Crystal  Space group  System  Theory  Remark  Result  expt.
Zn3CdHg2O6  Cm  -  DFT-r2SCAN  -  volume 12.8 Å³/atom  -
VNiGa  I4mm  neutral antisite Ni on the vanadium sublattice, 27-atom cell, μi = μi(pure element)  DFT-PBEsol  -  formation energy 0.41 eV  -
NiBi3  Pnma  (010) surface, 8.2 Å film  DFT (LDA)  -  work function 4.42 eV  -
MgZnO2  P-4m2  -  DFT-HSE06  -  calculated smallest direct gap 3.434 eV  MgZnO2 (alloy, P63mc): band gap 4.5 eV (film)
Mg2Ga  P-62m  Al substituting for Mg (next to 6 Ga and 6 Mg), 1 in 24  DFT-PBEsol  -  density of states within about 0.4 eV of the Fermi level 0.425 states/eV per atom  -
HfNbSnS6  P312  2D sheet, 1 monolayer  MS0  -  density of states within about 0.2 eV of the Fermi level 0.229 states/eV per atom  -
MgAg2SnTe4  I-4  Cd substituting for Ag (site 2 of 2), site fraction 1/8  DFT-HSE06  -  calculated gap between filled and empty levels 0.000 eV  -
Au8Ag  I4/mmm  -  DFT-PBEsol  -  calculated band gap 0.00 eV  -
AgCu  R-3m  (11-20) surface, 8.3 Å film  DFT-HSE06  -  work function 4.07 eV  -
MgP2  Cmce  Pb substituting for P (3-fold site), site fraction 1/48  PBEsol+D3(BJ)  doubtful: it includes the strain energy of another functional's geometry  substitution energy 2.25 eV  -
Ga9NAs8  P31m  neutral As interstitial, 36-atom cell  DFT (LDA)  doubtful  net spin moment of the cell 0.259 μB; largest spin moment on one atom 0.054 μB  -
Ir4Ni(100) surface  I4/m  film 11.9 angstroms in thickness  DFT-r2SCAN  -  surface energy 3.36 J/m2  -
Sc2BiS(11-20) surface  R-3m  film 5.7 angstroms in thickness  HISS  -  density of states within about 0.2 eV of the Fermi level 0.254 states/eV per atom  -
ferrous fluoride (FeF2)  C2/m  (110) surface plane, film 12.0 angstroms in thickness  WC  not the ground state  electron affinity 4.37 eV  -
ZrInTe  I4/mmm  (100) surface, 6.0 Å film  GAM  -  calculated band gap 0.00 eV  -
Zr2TiS6  C2/m  -  DFT-r2SCAN  doubtful  mean electron effective mass 0.76 m_e  -
SrIrRh2Ga4  R-3m  neutral Ir vacancy, 32-atom cell  DFT-PBEsol  -  density of states within about 0.4 eV of the Fermi level 0.399 states/eV per atom  -
LiNbO3-type zinc metatitanate  -  -  DFT-HSE06  -  calculated widest gap near the Fermi level 4.485 eV; calculated gap between filled and empty levels 4.485 eV  ZnTiO3 (R-3): band gap 3.1 eV
CoAg2Cu3(10-10) surface  P-3m1  film 9.2 angstroms in thickness  GAM  -  net magnetic moment 0.30 μB/atom  -
Hf4ZrC2N3(100) surface  C2/m  film 14.0 angstroms in thickness  PET-OMAD-S (machine-learned potential)  -  surface energy 3.05 J/m2  -
ZrNbSb  Pnma  -  r2SCAN+SOC  -  calculated band gap 0.00 eV  -
Cd3Hg2Se3S2  Cm  -  PET-MAD-S 1.6 (machine-learned potential)  -  bulk modulus 51 GPa  -
L12 FePd3  -  Be substituting for Pd, site fraction 1/24  DFT-r2SCAN  -  substitution energy -0.19 eV  -
Sc2Rh6B(111) surface  Fm-3m  film 9.1 angstroms in thickness  MACE-MPA-0 (machine-learned potential)  -  surface energy 1.99 J/m2  -
MgNb3O8  Cm  Cl substituting for O (site 2 of 8), 4.17% Cl-doped  DFT-HSE06  doubtful: the cells may differ in a second way, such as a distortion that only some of them made, so their differences needn't come from the stated change  density of states within about 0.4 eV of the Fermi level 0.077 states/eV per atom  -
YAl6  P4/nbm  neutral O interstitial defect, 28-atom supercell  DFT-r2SCAN  -  largest shift of a host atom 0.299 Å  -
Mn2CoNi  I-4m2  -  PET-OMat-S (machine-learned potential)  without LO-TO splitting  highest zone-center phonon frequency 251 cm-1  -
Mg3Y3PdCuAl  P3  neutral antisite Al on the Mg sublattice, 27-atom cell, μi = μi(pure element)  DFT-r2SCAN  -  formation energy -0.70 eV  -
Zr3Ti2Ag  P4/mmm  (110) surface, 6.5 Å film  DFT-HSE06  -  calculated band gap 0.00 eV  -
CoNiAs  P-62m  -  DFT-HSE06  -  density of states within about 0.4 eV of the Fermi level 0.391 states/eV per atom  -
In6Al2Sb5PAs2  Imm2  -  PET-OMAD-S+D3(BJ) (machine-learned potential)  -  bulk modulus 53 GPa  -
MnGaSn  -  (001)-oriented slab, ~12 Å thick, outermost Sn replaced by Ge  DFT-PBEsol  -  density of states within about 0.2 eV of the Fermi level 0.762 states/eV per atom; spin polarisation near the Fermi level 16.98 %; largest spin moment on one atom 2.755 μB  -